{"formula": "Al3RhRu2", "sg": "P-3m1, #164", "xc": "SevenNet-l3i5 (machine-learned potential)", "atomic volume [Å³ per atom]": 13.5}
{"formula": "SnSi6C3", "sg": "Cm, #8", "xc": "r²SCAN", "atomic volume [Å³ per atom]": 13.9}
{"formula": "delta-SnAu", "sg": "P63/mmc, #194", "case": "-1% [1-100] uniaxial strain", "xc": "GGA-PBEsol", "atomic volume [Å³ per atom]": 23.2, "lab value": "unstrained SnAu (P63/mmc): volume 22.35 Å³/atom (diffraction)"}
{"formula": "Mn6PtAl2", "sg": "P-62m", "case": "at 10 GPa", "xc": "SCAN", "remark": "doubtful", "atomic volume [Å³ per atom]": 11.2}